Simulation summary

We ran r2SCAN+rVV10 on Hg₂Cs in #74 and found that its formation energy from the elements is -0.28 eV atom⁻¹.

We ran r2SCAN+rVV10 on Ti₇AlN₈ (100) in #225 and found that its specific surface energy is 1.79 J/m^2.

When InYTe₃ in #12 is calculated with r2SCAN+rVV10, the shear modulus G is 14 GPa and the Young's modulus is 38 GPa.

When MnNi₂Te₃ in #59 is calculated with r2SCAN+rVV10, the formation energy from the elements is -0.23 eV atom⁻¹.

When Fe₇Ca₂O₁₁ in #12 is calculated with r2SCAN+rVV10, the largest site-resolved magnetic moment is 3.59 μ_B, the μ0M is 0.00 T, the abs(P(EF)) is 0.00 % and the energy advantage of parallel spin alignment over the best alternative arrangement is -112 meV per magnetic atom.

When Ga4GeSb2Te in I-42m is calculated with HSE06 with spin-orbit coupling where it matters, averaged at 300 K, over all directions, the ⟨mh*⟩ (HSE06) is 0.28 m0.

When magnesium metagermanate ilmenite is calculated with hybrid DFT (HSE06), the theoretical electronic band gap is 6.01 eV. Experiment gives MgGeO3 (Pbca) an optical gap of 5.68 eV (polycrystal, 295 K, diffuse reflectance).

When Ni₁₆Mg₇PbO₃₂ in #5 is calculated with r2SCAN+U, the mass density is 5.32 g/cm³ and the E_compound − E_competing phases is 55 meV atom⁻¹.

When Ru₅PbSr₁₈Na₆O₃₆ in #147 is calculated with hybrid DFT (HSE06), the theoretical electronic band gap is 0.00 eV.

We ran derived from a search for surface states (r2SCAN+rVV10) on CdSiN2 in Pna21 and found that its semilocal Eg(surface)/Eg(bulk) is 76 %.

We ran DFT (LDA) on the Mgᵢ defect in Ta₄N₅ in #87 and found that its single-atom magnesium binding energy in the host is 0.64 eV, its insertion voltage V_ins (one Mg atom added) is 0.32 V, its relaxation volume Ω_rel of an interstitial magnesium atom is 3.7 Å³ and its change in total magnetic moment of the cell on adding one Mg atom is 0.00 μ_B.

We ran DFT (r2SCAN) on Au₅Pm₃ in #63 and found that its cell volume per atom is 23.4 Å3/atom.

When the V_O× defect in geikielite (magnesium titanate) (O-rich growth conditions) is calculated with hybrid DFT (HSE06), the formation energy is 6.15 eV.

When Ti₁₅GaO₃₂ in #115 is calculated with r2SCANh, the cell volume per atom is 11.3 Å3/atom.

When NiFe₇ in #229 is calculated with DFT (r2SCAN), the cell volume per atom is 11.6 Å3/atom.

When C₄S₂F₁₂ (10-2) in #14 is calculated with r2SCAN+rVV10, the specific surface energy is 0.12 J/m^2.